DFT-PBE gives CoWP (Pnma) (-1.2% biaxial strain in the (001) plane) a cell parameter a of 5.720 Å, a b lattice parameter of 3.714 Å, a cell length c of 6.824 Å, a density ρ of 12.54 g/cm^3, an average nearest-neighbour interatomic distance of 2.247 Å and a shortest Co–neighbor distance in the first coordination shell of 2.174 Å.

DFT-PBE predicts that trigonal Te (P3121) (remark: doubtful) has a cell parameter a of 4.510 Å and an average nearest-neighbour interatomic distance of 2.893 Å. When it is measured, a = 4.457, c = 5.927 Å (hexagonal).

DFT-PBEsol gives monoclinic NaVO2 (C2/m, No. 12) (under biaxial strain of +0.8% in the (100) plane) a cell parameter a of 5.052 Å, a b lattice parameter of 2.928 Å, a cell length c of 5.744 Å, a density ρ of 4.353 g/cm^3, an average nearest-neighbour interatomic distance of 2.093 Å and a shortest Na–neighbor distance in the first coordination shell of 2.329 Å. As measured, NaVO2 (C2/m) has a = 5.176, b = 3.008, c = 5.634 Å (powder, 91.5 K, diffraction, on the paper's own axes).

DFT-PBE gives trigonal RbAgGeF6 (P3m1, No. 156) (uniaxial [0001] strain of +1.6%) a cell parameter a of 5.756 Å, a cell length c of 5.438 Å, a density ρ of 4.043 g/cm^3, an average nearest-neighbour interatomic distance of 2.031 Å, a shortest Ge–neighbor distance in the first coordination shell of 1.831 Å and a longest center-to-vertex distance in the Ge coordination polyhedron of 1.845 Å.

DFT-PBEsol predicts that rhombohedral AlGaMgO4 (R3m, No. 160) (under biaxial strain of +2.4% in the (11-20) plane) has a cell parameter a of 3.185 Å, a cell length c of 25.93 Å, a density ρ of 4.147 g/cm^3, an average nearest-neighbour interatomic distance of 1.933 Å, a shortest O–neighbor distance in the first coordination shell of 1.817 Å and a longest center-to-vertex distance in the O coordination polyhedron of 2.151 Å.

PBE+U predicts that monoclinic K2LiFe3F12 (C2/m, No. 12) has a cell parameter a of 12.53 Å, a b lattice parameter of 7.456 Å, a cell length c of 7.297 Å and a lattice parameter β (conventional cell) of 123.7 deg.

PBE+U gives rhombohedral PbFe3Mn4O12 (R-3, No. 148) a cell parameter a of 10.66 Å and a cell length c of 6.567 Å.

DFT-PBE gives rhombohedral Ti5Nb2C3N4 (R3m, No. 160) a cell parameter a of 3.060 Å, a cell length c of 52.79 Å, a density ρ of 6.018 g/cm^3, an average nearest-neighbour interatomic distance of 2.153 Å, a shortest N–neighbor distance in the first coordination shell of 2.112 Å and a longest center-to-vertex distance in the N coordination polyhedron of 2.239 Å.

rev-vdW-DF2 predicts that MoTiSe3Te (P21/m) (+1% uniaxial strain along [100]) has a cell parameter a of 6.272 Å, a b lattice parameter of 3.434 Å, a cell length c of 12.43 Å, a density ρ of 6.303 g/cm^3, an average nearest-neighbour interatomic distance of 2.584 Å and a shortest Se–neighbor distance in the first coordination shell of 2.515 Å.

DFT-PBEsol gives Ga3AlN2P2 (P3m1) (-2% biaxial strain in the (11-20) plane) a cell parameter a of 3.465 Å, a cell length c of 11.42 Å, a density ρ of 4.480 g/cm^3, an average nearest-neighbour interatomic distance of 2.024 Å, a shortest P–neighbor distance in the first coordination shell of 2.237 Å and a longest center-to-vertex distance in the P coordination polyhedron of 2.313 Å.

DFT-PBE predicts that NaLiIr2O4 (P2/m) (+1.2% biaxial strain in the (010) plane) has a cell parameter a of 5.254 Å, a b lattice parameter of 3.201 Å, a cell length c of 5.654 Å, a density ρ of 8.954 g/cm^3, an average nearest-neighbour interatomic distance of 2.163 Å and a shortest Ir–neighbor distance in the first coordination shell of 2.085 Å.

DFT-PBE gives wurtzite ZnS (P6_3mc, No. 186) (under biaxial strain of -1.2% in the (11-20) plane) a cell parameter a of 3.821 Å, a cell length c of 6.232 Å, a density ρ of 4.062 g/cm^3, an average nearest-neighbour interatomic distance of 2.343 Å, a shortest S–neighbor distance in the first coordination shell of 2.343 Å and a longest center-to-vertex distance in the S coordination polyhedron of 2.351 Å. Experimentally, unstrained ZnS (wurtzite 2H, P63mc) has a density of 4.09 g/cm³ (X-ray density). Experimentally, unstrained ZnS (wurtzite, P63mc) has a = 3.811, c = 6.234 Å (300 K).

DFT-PBE predicts that Y2VN2O2 (P-6m2) (at 2.5 GPa) has a cell parameter a of 3.313 Å, a cell length c of 9.516 Å, a density ρ of 5.303 g/cm^3, an average nearest-neighbour interatomic distance of 2.120 Å and an avg. NN distance at the V site (5 neighbors) of 1.958 Å.

DFT-PBE predicts that GeSi3 (Pm) has a cell parameter a of 6.781 Å, a b lattice parameter of 3.924 Å, a cell length c of 9.595 Å, a density ρ of 3.061 g/cm^3, an average nearest-neighbour interatomic distance of 2.384 Å and a lattice parameter β (conventional cell) of 90.03 deg.

DFT-PBEsol gives TaNbP2 (Pmm2) (+1% uniaxial strain along [100]) a cell parameter a of 3.318 Å, a b lattice parameter of 3.309 Å, a cell length c of 5.678 Å, a density ρ of 8.945 g/cm^3, an average nearest-neighbour interatomic distance of 2.519 Å and a shortest P–neighbor distance in the first coordination shell of 2.517 Å.

DFT-PBEsol predicts that monoclinic LaScSi2O7 (C2, No. 5) (at 4 GPa) has a cell parameter a of 6.884 Å, a b lattice parameter of 8.625 Å, a cell length c of 4.631 Å, a density ρ of 4.314 g/cm^3, an average nearest-neighbour interatomic distance of 1.728 Å and a shortest La–neighbor distance in the first coordination shell of 2.316 Å.

DFT-PBEsol predicts that Ni2GeSi (P21/m) (at 5 GPa) has a cell parameter a of 5.140 Å, a b lattice parameter of 3.391 Å, a cell length c of 5.567 Å, a density ρ of 7.466 g/cm^3, an average nearest-neighbour interatomic distance of 2.276 Å and a shortest Si–neighbor distance in the first coordination shell of 2.250 Å.

DFT-r2SCAN predicts that TlBiSe2 (R-3m) (at 6 GPa) has a cell parameter a of 4.143 Å, a cell length c of 21.70 Å, a density ρ of 8.823 g/cm^3, an average nearest-neighbour interatomic distance of 2.953 Å, a shortest Se–neighbor distance in the first coordination shell of 2.904 Å and a longest center-to-vertex distance in the Se coordination polyhedron of 3.098 Å. In experiments on TlBiSe2 (rhombohedral, R-3m) at ambient pressure, a = 4.24, c = 22.33 Å (hexagonal axes).

DFT-PBEsol predicts that hexagonal Ni2AsBr (P-6m2, No. 187) (at 10 GPa) has a cell parameter a of 3.515 Å, a cell length c of 5.377 Å, a density ρ of 7.855 g/cm^3 and an average nearest-neighbour interatomic distance of 2.399 Å.

DFT-r2SCAN gives tetragonal ordered W0.5Mo0.5O3 (P4mm, No. 99) (under biaxial strain of -1% in the (001) plane) a cell parameter a of 5.243 Å, a density ρ of 5.590 g/cm^3 and a longest center-to-vertex distance in the Mo coordination polyhedron of 1.880 Å.

DFT-PBE predicts that monoclinic ZnSnO3 (C2/m, No. 12) has a cell parameter a of 13.04 Å, a b lattice parameter of 3.276 Å, a cell length c of 6.174 Å, a density ρ of 6.027 g/cm^3, an average nearest-neighbour interatomic distance of 1.988 Å and a lattice parameter β (conventional cell) of 104.2 deg.

DFT (LDA) predicts that tetragonal Fe2PtMn9 (P4/mmm, No. 123) has a cell parameter a of 3.479 Å, a cell length c of 10.32 Å, a density ρ of 10.65 g/cm^3, an average nearest-neighbour interatomic distance of 2.405 Å, a shortest Fe–neighbor distance in the first coordination shell of 2.386 Å and a longest center-to-vertex distance in the Fe coordination polyhedron of 2.460 Å.

DFT (LDA) gives rhombohedral Ti3Nb2N5 (R-3m, No. 166) (at 12 GPa) a cell parameter a of 2.957 Å, a cell length c of 36.79 Å, a density ρ of 7.143 g/cm^3, an average nearest-neighbour interatomic distance of 2.084 Å, a shortest N–neighbor distance in the first coordination shell of 2.061 Å and a longest center-to-vertex distance in the N coordination polyhedron of 2.156 Å.

DFT-PBE gives cubic perovskite SrVO3 (ferromagnetic) a cell parameter a of 3.865 Å, a density ρ of 5.366 g/cm^3 and an average nearest-neighbour interatomic distance of 2.093 Å. As measured, SrVO3 (Pm-3m) has a = 3.842 Å (powder X-ray diffraction).